How well do first-principles methods describe TiRuP (P-62m)?

Band gap: calculated: r2SCAN+SOC 0.00 eV; rMS-RPBEl 0.00 eV; LDA 0.00 eV; r2SCAN+rVV10 0.00 eV; HLE17 0.00 eV; PBE 0.00 eV; rev-vdW-DF2 0.00 eV; revPBE 0.00 eV; PBEsol 0.00 eV; HSE06 0.00 eV; r2SCAN 0.00 eV | experiment: 0 eV (a metal, no gap)
Lattice constant c: calculated: r2SCAN 3.667 Å; PBEsol 3.626 Å | experiment: 3.542 Å (powder X-ray diffraction); 3.567 Å
Lattice constant a: calculated: r2SCAN 6.221 Å; PBEsol 6.204 Å | experiment: 6.303 Å; 6.325 Å (powder X-ray diffraction)